Calculated properties

At the RPBE level, Al2VSc(110) (No. 47) (4.6 Å film) shows a D(E) averaged from about 0.2 eV below to about 0.2 eV above E_F of 0.891 states/eV per atom.

According to GGA-PBEsol, orthorhombic MgSiN2(100) (No. 33) (7.9 Å film) has an E_surf of 2.01 J/m^2.

According to GGA-PBEsol, a neutral Ga-on-Al antisite in Ga2AlN3 (Cmc21) (24-atom cell) has a mean radial shift ⟨Δr⟩ of the defect's first neighbours (negative if inward) of 0.042 Å and a largest atomic shift in the host crystal of 0.047 Å.

According to GGA-PBEsol, B3NP2 (No. 44) has a calculated energy band gap of 0.55 eV.

According to r²SCAN, C14 Cr2Hf(10-10) (4.3 Å film) has an E_vac − E_F of 3.56 eV.

According to PET-OMat-S (machine-learned potential), Ta2B (No. 60) has an incompressibility of 207 GPa.

At the GFN1-xTB (tight binding) level, ordered Si0.125Ge0.875 (No. 146) shows a V/N of 22.2 Å3/atom.

According to PET-OMat-S (machine-learned potential), V2NbTa2C5 (Immm) has a Voigt–Reuss–Hill shear modulus of 179.2 GPa and a VRH-averaged elastic modulus E of 446.3 GPa.

At the HSE level, Al2CTe(11-20) (No. 160) (3.6 Å film) shows a calculated lowest direct band-gap energy E_dir of 2.375 eV.

According to GGA-PBEsol, NbTiSi4 (No. 22) (remark: doubtful: it includes the strain energy of another functional's geometry) has a formation energy of -0.66 eV per atom.

According to PBEsol+D3(BJ), beta-NaBH4(001) (No. 137) (14.5 Å film) has a conduction band minimum below the vacuum level of 0.87 eV.

According to optB88-vdW, Hf3CN2 (No. 10) has a D(E) averaged from about 0.4 eV below to about 0.4 eV above E_F of 0.250 states/eV per atom.

According to HSE06@PBE, the (10-10) surface of wurtzite GaN (P63mc) (11.0 Å film) has a conduction band minimum below the vacuum level of 3.67 eV. Measurements on it find an electron affinity of 4.06 eV ((10-10) face, scanning tunnelling spectroscopy in vacuum).

At the HSE level, Sn2KAsBr2(11-20) (No. 187) (8.3 Å film) shows a calculated energy band gap of 1.05 eV.

At the MACE-MPA-0 (machine-learned potential) level, SnGe2Si5 (Pm) shows a V/N of 22.7 Å3/atom.

According to GGA-PBE, MoWTa(010) (No. 42) (11.5 Å film) has an E_surf of 2.84 J/m^2.

According to LDA, L10 ZnNi(110) (9.4 Å film) has an E_vac − E_F of 4.27 eV.

According to HSE06+D3(BJ), a freestanding sheet of CdI2 (No. 160) (3 layers) has a calculated lowest direct band-gap energy E_dir of 3.447 eV. In experiments on CdI2 (P63mc), the smallest direct gap is 3.8 eV (at an unstated temperature, by optical reflectivity, on a single crystal).

At the GGA-PBEsol level, ordered Cd0.5Mg0.5S(11-20) (No. 156) (6.1 Å film) shows a mean nearest-neighbour (NN) spacing of 2.418 Å, a slab thickness d between the centres of the outermost atoms of 4.426 Å and a shortest interatomic distance of 2.374 Å.

According to GGA-PBE, Al2CuNi(110) (No. 123) (4.1 Å film) has a D(E) averaged from about 0.2 eV below to about 0.2 eV above E_F of 0.360 states/eV per atom.

According to GGA-PBE, the (110) surface of TiMoSi4 (F222) (4.1 Å film) has a mean nearest-neighbour (NN) spacing of 2.442 Å, a slab thickness d between the centres of the outermost atoms of 3.406 Å and a shortest interatomic distance of 2.393 Å.

At the HSE level, a neutral In vacancy in Sc2InAlO6 (R3) (40-atom cell) shows a calculated maximum gap around the Fermi energy of 3.407 eV, a calculated ε(lowest unoccupied) − ε(highest occupied) of 1.988 eV, a net spin magnetic moment per cell of 3 μ_B and a largest atomic spin magnetic moment of 0.592 μ_B.

At the r²SCAN+rVV10 level, a Bi_{Hf} center in SnHfS4 (No. 164) (1 in 4) shows a unit-cell edge length a of 3.683 Å and a ⟨d⟩ from the doped site to its 6 NNs of 2.681 Å.

At the GGA-PBEsol level, the (10-10) surface of wurtzite GaSb (P63mc) (7.5 Å film) shows an ionization energy of 4.59 eV. Experiment gives GaSb (F-43m) an ionisation energy of 4.91 eV.

According to GGA-PBEsol, the (11-20) surface of Y2C electride (R-3m) (5.3 Å film) has an E_vac − E_F of 2.97 eV. Measurements on Y2C (R-3m) find a work function of 2.9 eV (polycrystal, photoelectron spectroscopy).

According to PET-OMat-S (machine-learned potential), InScYN3(100) (No. 44) (8.4 Å film) has an E_surf of 2.07 J/m^2.

At the optB88-vdW level, a freestanding sheet of HfTe2 (No. 164) (1 layer) shows a formation energy of -0.80 eV per atom.

According to r²SCAN, a P_{N} center (next to 2 Hf and 4 Zr) in ordered Hf0.25Zr0.75N (No. 65) (6.25% P) has a D(E) averaged from about 0.4 eV below to about 0.4 eV above E_F of 0.314 states/eV per atom.

At the MACE-MPA-0 (machine-learned potential) level, NbTiBa2O6 (No. 225) shows an incompressibility of 156 GPa.

According to rVV10, a (010)-oriented slab of VTiS2 (about 12 Å thick (on the ordered crystal's own axes), with Hf for the outermost Ti) has a D(E) averaged from about 0.2 eV below to about 0.2 eV above E_F of 0.668 states/eV per atom.

According to GGA-PBEsol, RuPd2NiGe2 (P-4m2) has a D(E) averaged from about 0.2 eV below to about 0.2 eV above E_F of 0.790 states/eV per atom.

At the PBE0+D3(BJ) level, SnZrSr2O6 (No. 123) shows a calculated energy band gap of 5.13 eV.